Simulation summary

* SnGe11 (P1, #1), As atom occupying a Ge lattice site (site 9 of 11), 1 out of 33: GFN1-xTB (tight binding) electronic density of states near the Fermi level (within about 0.4 eV) 0.179 states/eV per atom
* Co2Cu5 (Immm, #71), (100) facet, 3.7-Å-thick slab: MS0 work function Φ 4.39 eV
* Zr2Ni3 (Cmce, #64): N12 electronic density of states near the Fermi level (within about 0.4 eV) 1.014 states/eV per atom
* ZrI2Cl (Amm2), F substituting for Cl, 12.5% F: r2SCAN+D3(BJ) unit-cell parameter a 6.367 angstrom, lattice constant b 12.42 angstrom, c-axis length 7.355 angstrom, average distance from the dopant site to its 2 nearest neighbors 2.151 angstrom, volume change per atom 0.354 %
* HfNbIn (I4mm, #107), (110) facet, 22.6-Å-thick slab: r²SCAN electronic density of states near the Fermi level (within about 0.2 eV) 1.178 states/eV per atom
* cubic scandium oxide (Ia-3, #206), W atom occupying a Sc lattice site (site 1 of 2), 1 out of 16: r²SCAN total spin magnetic moment of the cell 3 Bohr magnetons, maximum site-projected spin moment 1.641 Bohr magnetons
* Cd8S2Se5Te (Cm), neutral Te-on-Se antisite (site 5 of 5), 32-atom cell: HISS theoretical widest band gap in the vicinity of the Fermi level 1.574 eV, theoretical gap between the highest occupied and lowest unoccupied levels 1.574 eV
* Y2Ni3 (Cmce): LDA electronic density of states near the Fermi level (within about 0.2 eV) 0.732 states/eV per atom
* M-yttrium niobate, Se atom occupying a Nb lattice site, 1 out of 4: TPSS total spin magnetic moment of the cell 1 Bohr magnetons, maximum site-projected spin moment 0.230 Bohr magnetons
* L12 Pt3Al, (311) facet, 4.7-Å-thick slab: HSE work function Φ 5.23 eV
* Y6As2PS3 (P-1, #2), Se atom occupying a S lattice site (site 2 of 2), 1 out of 9: r²SCAN electronic density of states near the Fermi level (within about 0.4 eV) 0.301 states/eV per atom
* Sr2CuSi (R3m, #160), (11-20) facet, 10.4-Å-thick slab: r²SCAN electronic density of states near the Fermi level (within about 0.2 eV) 0.628 states/eV per atom
* Pt2Cu (Cmcm): r²SCAN mean atomic volume 14.2 A^3/atom
* CoAsTe (P2_13, #198), (001) facet, 11.8-Å-thick slab: HISS electron affinity χ 4.32 eV
* LiTlZnSe2 (C2/m, #12): HSE12+SOC theoretical minimum vertical band gap 2.372 eV
* Ti4MoIr5 (P4/mmm), (110) surface, 8.1 Å film: HSE work function Φ 4.49 eV
* YbPb3, film with its surfaces parallel to the (111) planes, slab thickness of about 8 Å: HISS theoretical VBM–CBM gap 0.00 eV
* Sc3InGaN5 (Imm2): GGA-PBEsol electron band mass 0.30 m_0
* post-perovskite magnesium metagermanate (Cmcm, #63), Ru atom occupying a Ge lattice site, 1 out of 6: LDA (remark: doubtful) theoretical widest band gap in the vicinity of the Fermi level 1.116 eV [measured: undoped MgGeO3 (Pbca): optical gap = 5.68 eV (polycrystal, 295 K, diffuse reflectance)]
* tetragonal silver tetraiodomercurate, neutral Hg on the Ag site (site 1 of 2), 35 atoms per supercell: HSE theoretical widest band gap in the vicinity of the Fermi level 1.123 eV, theoretical gap between the highest occupied and lowest unoccupied levels 0.416 eV, total spin magnetic moment of the cell 1 Bohr magnetons, maximum site-projected spin moment 0.325 Bohr magnetons [measured: Ag2HgI4 (I-4): band gap = 2.45 eV (nanostructure, diffuse reflectance)]
* Ba2Au4Ga3Sn (P-4m2, #115), neutral vacant Ga site (4-fold site), 30 atoms per supercell: HISS electronic density of states near the Fermi level (within about 0.4 eV) 0.377 states/eV per atom
* Y2Sc4Ge3O2 (I4/mmm, #139), neutral vacant Y site, 33 atoms per supercell: HISS electronic density of states near the Fermi level (within about 0.4 eV) 0.296 states/eV per atom
* TiSnS4 (P2221), neutral S-on-Sn antisite, 24-atom cell: HSE12 theoretical widest band gap in the vicinity of the Fermi level 1.787 eV, theoretical gap between the highest occupied and lowest unoccupied levels 1.787 eV
* Ir3Ga2Al (P4/mmm, #123), In atom occupying a Ga lattice site, 1 out of 8: HSE substitution energy E_sub 1.16 eV
* In5AlN2As4 (P3m1), Si substituting for As (site 1 of 4), 1 in 12: MS0 electronic density of states near the Fermi level (within about 0.4 eV) 0.119 states/eV per atom
* Sc2VO5 (I-4, #82), Ga atom occupying a vanadium lattice site (4-fold site), 1 out of 5: r2SCAN+rVV10 total spin magnetic moment of the cell 3 Bohr magnetons, maximum site-projected spin moment 0.635 Bohr magnetons
* barium molybdate (BaMoO4) (C2/c, #15): B3LYP theoretical widest band gap in the vicinity of the Fermi level 5.847 eV, theoretical gap between the highest occupied and lowest unoccupied levels 5.847 eV [measured: BaMoO4 (scheelite, I41/a): optical gap = 4.47 eV (powder, ball-milled 30 min at 850 rpm, crystallite size 27 nm, UV-Vis absorption)]
* IrO2 (P42/mnm): r2SCAN+SOC electronic density of states near the Fermi level (within about 0.4 eV) 0.441 states/eV per atom
* ZrRuFeSn (P-43m, #215): PET-OMat-S (machine-learned potential) formation energy -0.38 eV per atom
* Mo2SeTe3 (P1), I substituting for Se (site 1 of 2), 1 in 4: LDA (remark: doubtful: it includes the strain energy of another functional's geometry) substitution energy E_sub 1.07 eV
* Ti2GaC MAX phase (P6_3/mmc, #194), (11-20) facet, 4.6-Å-thick slab: HSE electronic density of states near the Fermi level (within about 0.2 eV) 0.442 states/eV per atom
* Ba2CaMg3 (P4/mmm, #123), Zr atom occupying a Ca lattice site, doped with 11.1% zirconium: r²SCAN electronic density of states near the Fermi level (within about 0.4 eV) 0.916 states/eV per atom